| compound | symmetry | system | expt. | theory | remark | ionisation energy [eV] |
|---|---|---|---|---|---|---|
| LaTaO4 | C2/m, monoclinic | (110) surface, d_slab = 7.7 Å | - | revPBE | - | 6.02 |
| CsInSe3 | P21/c, monoclinic | (100) surface, d_slab = 8.0 Å | - | HSE06@PBE | - | 5.32 |
| PtS2 | P-3m1, trigonal | 2D form, 2L | - | PBE+D3(BJ) | - | 5.51 |
| rhombohedral MoS2 | - | 2D form, 2L | MoS2 (2H monolayer, P63/mmc): ionisation energy = 6.02 eV (monolayer, UPS) | DFT-PBE | doubtful | 5.35 |
| SrB6 | Pm-3m | (311) surface, 5.0 Å film | - | DFT-HSE06 | - | 3.64 |
| SrAl2Si2 | P-3m1, trigonal | (11-20) surface, d_slab = 4.2 Å | - | DFT-PBEsol | - | 4.09 |
| ZrSiO4 | I-4m2 | (100) surface, 7.4 Å film | - | DFT-PBE | - | 5.88 |
| Cs3CoF6 | Fm-3m, cubic | (110) surface, d_slab = 10.2 Å | - | DFT-PBE | not the ground state; doubtful: the run may have ended in a false, metastable or unconverged electronic or spin state | 4.49 |
| W2MoS5Se | - | neutral S on the W site (SW) (next to 5 S and 1 Se) in a sheet, calculated in a cell of 27 atoms | - | DFT-r2SCAN | doubtful | 5.37 |
| InAlPAs | R3m, rhombohedral | (11-20) surface, d_slab = 8.2 Å | - | DFT-PBE | - | 5.31 |
| InGaSSe | P63mc, hexagonal | 2D form, layer number N = 1 | - | rVV10 | - | 5.93 |
| Al2GaP2As | P3m1, trigonal | (11-20) surface, d_slab = 7.9 Å | - | PBE+D3(BJ) | - | 5.58 |
| InGa3Se4 | Cm, monoclinic | 2D form, 2L | - | rev-vdW-DF2 | doubtful | 5.64 |
| WSnS2Te2 | Imm2, orthorhombic | (110) surface, d_slab = 10.7 Å | - | revPBE | - | 4.69 |
| CuCrS2 | R3m | (11-20) surface, 6.9 Å film | - | HSEsol | - | 5.71 |
| zinc-blende GaN | F-43m | (110) surface, 4.8 Å film | GaN (P63mc): ionisation energy = 7.5 eV (p-type; sum of electron affinity and band gap) | DFT-PBEsol | - | 5.63 |